GaAlSb2 (I-42d) by HSE06 → calculated E$_{gap}$ 1.4 eV
Ag2MgSn2Cl8 (C2) by r2SCAN+rVV10 → calculated E$_{gap}$ 3.5 eV
BaNa$_2$Pb$_2$Se$_3$Te (#160) by r2SCAN+rVV10 → calculated E$_{gap}$ 1.6 eV
Li2MgSiTe3Se (Pc), start: r²SCAN by GW (G₀W₀@r2SCAN) → calculated E$_{gap}$ 3.5 eV
BeCl$_{12}$Hf$_4$Zr$_2$ (#1) by r2SCAN+rVV10 → calculated E$_{gap}$ 1.2 eV
Cr$_8$P$_8$RbSr$_5$ (#38) by HSE06 → calculated E$_{gap}$ 0.0 eV
AlCo$_5$NiW (#123) by r²SCAN → calculated E$_{gap}$ 0.0 eV
SrLaAlGeO6 (P4/nmm) by HSE06 → calculated E$_{gap}$ 5.2 eV
rock-salt silver chloride (#225) by HSE06 → calculated E$_{gap}$ 2.4 eV [lab value: band gap = 3.25 eV (4.2 K, optical absorption)]
Ba2BiScO6 (Fm-3m) by HSE06 → calculated E$_{gap}$ 3.5 eV
Bi$_3$GaO$_6$ (#36) by HSE06 → calculated E$_{gap}$ 3.6 eV
BaCuHoS$_3$ (#63) by HSE06 (remark: 4f levels left out) → calculated E$_{gap}$ 2.1 eV